DFT results

| compound | symmetry | case | functional | remark | result | lab value |
|---|---|---|---|---|---|---|
| (112̄0) W₂MoN₃ surface | P6̄m2 | d_slab = 5.7 Å | PBE | - | DOS within ~0.2 eV of EF 0.385 states/eV per atom | - |
| BiSb₃Te₆ | Cm | free-standing 2D crystal, number of layers: 1 | PBE+D3(BJ) | - | computed band gap 0.80 eV | bulk BiSb3Te6 (alloy, R-3m): band gap 0.17 eV (FTIR absorption edge) |
| dwornikite (H₂NiSO₅) | - | - | PBE | - | unit-cell edge length a 6.760 Å; b 7.814 Å; lattice parameter c 7.493 Å; calculated density 3.236 g/cm^3; nearest-neighbor distance averaged over all atoms 1.391 Å; cell angle beta (conventional cell) 116.4 ° | a = 6.829, b = 7.605, c = 7.463 Å (monoclinic kieserite type (alpha), single crystal, 293 K, C2/c setting, single-crystal XRD, on the paper's own axes), density 3.357 g/cm³ (monoclinic, 293 K, X-ray density, powder X-ray diffraction) |
| SrAlGe | P-6m2 | (11-20) surface, 6.5 Å film | PBE | - | DOS within ~0.2 eV of EF 0.381 states/eV per atom | - |
| SnPbSi₄C₂Ge₄ | Cm | - | r2SCAN | doubtful: the cell and its end members may not have kept one structure | SnSi₂CGe₂–PbSi₂CGe₂ mixing energy (Cm endmembers as reference) 20.15 meV per atom | - |
| (010) Pb₂O₃ surface | Cmcm | d_slab = 22.2 Å | vdW-DF2 | doubtful: it includes the strain energy of another functional's geometry | surface energy γ 0.66 J/m² | - |
| (001) CsAlBr₄ surface | Pnma | d_slab = 10.3 Å | PBE | - | E_vac − E_CBM 2.66 eV | - |
| Cd₃Hg₃Be₂Zn₄S₁₂ | Cm | - | HSE06@PBE | - | computed band gap 1.73 eV | - |
| (110) FeCoNiAl surface | P4mm | d_slab = 6.1 Å | PBEsol | - | net magnetic moment μ 1.07 μ_B/atom | - |
| Mg2Sn | P-62m | (10-10) surface, 9.7 Å film | AM05 | - | DOS within ~0.2 eV of EF 0.421 states/eV per atom | - |
| (100) ZrTiPt₂Si₂ surface | Pmn2₁ | d_slab = 7.7 Å | r2SCAN | - | work function φ 4.50 eV | - |
| Pt3Au | Pm-3m | - | EAM (force field) | - | average volume per atom 15.5 A^3/atom | - |